Computed values

According to GGA-PBE, C1 Mo1 N4 Ti4 in #44 has a unit-cell edge length a of 3.012 Å, a cell length b of 4.270 Å, a length of lattice vector c of 15.22 Å, a calculated density of 6.030 g/cm³, an average nearest-neighbor distance of 2.125 Å and a shortest Mo nearest-neighbour distance of 2.135 Å. According to GGA-PBE, MnP-type PtGe in Pnma has a formation energy from the elements of -0.46 eV/atom. In experiments on PtGe (Pnma), the formation enthalpy is -90.79 kJ/mol (direct synthesis calorimetry). At the GGA-PBE level, In8PAs7 in R3 (-0.75% uniaxial strain along [1-100]) shows a unit-cell edge length a of 10.58 Å, a length of lattice vector c of 13.09 Å, a calculated density of 5.758 g/cm³, an average nearest-neighbor distance of 2.635 Å, a shortest As nearest-neighbour distance of 2.646 Å and a maximum first-shell bond length around arsenic of 2.741 Å. According to SevenNet-0 (machine-learned potential), γ-Si3N4 in Fd-3m has a relative energy E_rel (reference: P31c structure) of 172.3 meV/atom. According to MS2, As1 B3 In1 N3 in #25 (remark: doubtful: it includes the strain energy of another functional's geometry) has a formation energy from the elements of 0.08 eV/atom. According to GGA-PBEsol, MgZnO2 in P4/mmm (+1.5% biaxial strain in the (001) plane) has a lowest ω_opt(Γ) (< 0 if imaginary) of 172.9 cm-1, an average high-frequency dielectric constant of 4.324, a long-wavelength index of refraction (isotropic average) of 2.079 and a refractive index difference ne − no of -0.012. According to GGA-PBEsol, orthorhombic perovskite SrRuO₃ (-3% uniaxial strain along [001], other dimensions held) has an average nearest-neighbor distance of 2.052 Å, a shortest O nearest-neighbour distance of 1.956 Å and a maximum first-shell bond length around oxygen of 1.974 Å. At the GGA-PBE level, Hf1 N1 Zr1 in #65 shows a volume of 15.8 A^3/atom. At the MACE-MPA-0+D3(BJ) (machine-learned potential) level, Hg3 S5 Se1 Zn3 in #156 shows an elastic stiffness coefficient c44 of 14.39 GPa. According to PET-OMat-S (machine-learned potential), C1 Fe6 Hf3 Sn2 in #164 has a formation energy from the elements of 0.16 eV/atom. According to GGA-PBEsol, Bi2 Ge2 Te5 in #8 has a formation energy from the elements of -0.10 eV/atom. In the lab, Bi2 Ge2 Te5 (P-3m1) shows a formation enthalpy of -210 kJ/mol (powder, 298 K, EMF of concentration cells). At the HSE06@PBE level, HfZrO4 in I41/a shows a theoretical electronic band gap of 6.31 eV. At the HSE06@PBE level, As1 Mg3 P1 in #67 (-3% biaxial strain in the (100) plane) shows a theoretical minimum direct band gap of 1.544 eV. At the GGA-PBE level, O6 Pb2 Ti1 Zr1 in #25 shows a formation energy from the elements of -2.43 eV/atom. At the GGA-PBE level, MnCoAs in P4/nmm (+2% biaxial strain in the (001) plane) (remark: doubtful) shows a density of states within about 0.2 eV of the Fermi energy of 0.374 states/eV per atom and a spin polarization around the Fermi energy of -13.32 %. At the DFT-LDA level, Ge1 Hf1 O4 in #65 (-1.5% biaxial strain in the (001) plane) shows a unit-cell edge length a of 6.358 Å, a cell length b of 6.478 Å, a length of lattice vector c of 3.054 Å, a calculated density of 8.320 g/cm³, an average nearest-neighbor distance of 1.908 Å and a shortest O nearest-neighbour distance of 1.847 Å.